DFT results

Task: estimate the r2SCAN+rVV10 result for BaMnCoP2 (100) in I-4m2 (film 7.6 angstroms in thickness) (remark: doubtful).
Answer: electronic density of states near the Fermi level (within about 0.2 eV) 0.318 states/eV per atom, spin polarization ratio near the Fermi energy 18.88 % and largest local magnetic moment (spin contribution) 3.573 Bohr magnetons

Q: What does r²SCAN give for a neutral aluminum vacancy (site 2 of 4) in ordered Sc0.375In0.125Al0.5N in Cm (32-atom supercell, elemental reference states)?
A: The E_f is 8.05 eV.

Task: estimate the r2SCAN+D3(BJ) result for a neutral Zn vacancy (site 2 of 2) in Rb2Zn3O4 in C2/c (36-atom cell).
Answer: net magnetic moment of the simulation cell (spin only) 2 Bohr magnetons and largest local magnetic moment (spin contribution) 0.363 Bohr magnetons

Task: estimate the r²SCAN result for ordered TiIn0.8Al0.2 (101) in P4/mmm (film 8.7 angstroms in thickness).
Answer: electron work function 3.66 eV

Task: estimate the M05 result for selenium replacing oxygen (3-fold site) in Sr2InTaO6 in C2/m (substituted fraction x = 1/24).
Answer: computed widest DOS gap near the Fermi level E_F 5.404 eV and computed occupied-unoccupied gap 5.404 eV
Experimentally, undoped Sr2InTaO6 (P21/c) has a band gap of 3.84 eV (powder, diffuse reflectance).

Q: What does HSE give for cadmium replacing zinc (site 1 of 3) in alpha-Zn3BPO7 (substituted fraction x = 1/12)?
A: The computed widest DOS gap near the Fermi level E_F is 5.084 eV and the computed occupied-unoccupied gap is 5.084 eV.

Q: What does HISS give for RbKSe5 (010) in Cm (film 16.8 angstroms in thickness)?
A: The computed smallest valence-to-conduction band gap at the same k-point is 2.043 eV.

Q: What does GGA-PBEsol give for a neutral tellurium vacancy (next to 2 Zn) in Cd2SnZn2Te5 in Cm (30-atom supercell, elemental reference states)?
A: The E_f is 0.78 eV.

Task: estimate the GGA-PBEsol result for Sc3GeN (101) in P4/mbm (film 5.3 angstroms in thickness).
Answer: specific surface energy 1.77 J/m²

Q: What does optB88-vdW give for the (001) surface of La2IrRhB2N2 in P-4m2 (7.5 Å film)?
A: The electron work function is 2.36 eV.

Task: estimate the rVV10 result for a two-dimensional (2D) nanosheet of PoSbBr in P3m1 (4-layer) (remark: doubtful).
Answer: electron work function 6.60 eV

Task: estimate the MACE-MPA-0 (machine-learned potential) result for BaSr2FeSn2O9 in P-3m1.
Answer: K_0 124 GPa

Task: estimate the r²SCAN result for Zr4InC2S (11-20) in P-6m2 (film 6.7 angstroms in thickness).
Answer: average nearest-neighbour interatomic distance 2.349 angstrom, vertical distance between the film's topmost and bottommost nuclei 5.562 angstrom and shortest nearest-neighbor distance 2.158 angstrom

Q: What does r²SCAN give for MgNi2P2 (100) in I4/mmm (film 9.6 angstroms in thickness) (remark: doubtful)?
A: The electronic density of states near the Fermi level (within about 0.2 eV) is 0.462 states/eV per atom.

Task: estimate the GGA-PBEsol result for Cs2LiSb in Cmcm (remark: without LO-TO splitting).
Answer: maximum zone-center phonon frequency (no LO-TO splitting) 431 cm^-1

Q: What does r2SCAN+D3(BJ) give for bromine replacing sulfur in ordered PtS0.5Se0.5Te in P-3m1 (substituted fraction x = 1/6)?
A: The ΔE_sub is 0.40 eV.

Task: estimate the PET-OMAD-S (machine-learned potential) result for YLuN2 in P-3m1.
Answer: heat of formation -1.75 eV per atom

Q: What does r²SCAN give for the (11-20) surface of BaPdGe2 in R-3m (8.6 Å film)?
A: The specific surface energy is 0.70 J/m².

Q: What does optB88-vdW give for Ca3Zn9In2Ga in Fmm2 (remark: doubtful: it includes the strain energy of another functional's geometry)?
A: The enthalpy of mixing ΔH_mix from the I4mm end members CaZn3Ga and CaZn3In is 1.779 meV atom⁻¹.

Task: estimate the LDA result for VAl12 in Im-3.
Answer: electronic density of states near the Fermi level (within about 0.4 eV) 0.513 states/eV per atom

Q: What does PET-OMat-S+D3(BJ) (machine-learned potential) give for Pb substituting for Al (site 2 of 2) in SrAl2Te4 in P4/nbm (1 in 8)?
A: The ΔE_sub is 1.29 eV.

Q: What does r²SCAN give for Au5Ag4 (100) in I4/mmm (film 17.3 angstroms in thickness)?
A: The specific surface energy is 1.14 J/m².

Task: estimate the optB88-vdW result for a neutral titanium vacancy in TiTaCo3Cu in R3m (24 atoms per supercell).
Answer: electronic density of states near the Fermi level (within about 0.4 eV) 1.326 states/eV per atom, spin polarization ratio near the Fermi energy -10.44 %, net magnetic moment of the simulation cell (spin only) 2.754 Bohr magnetons and largest local magnetic moment (spin contribution) 0.601 Bohr magnetons

Task: estimate the HISS+SOC result for the (001) surface of TaNi in P4/nmm (5.8 Å film).
Answer: electronic density of states near the Fermi level (within about 0.2 eV) 0.949 states/eV per atom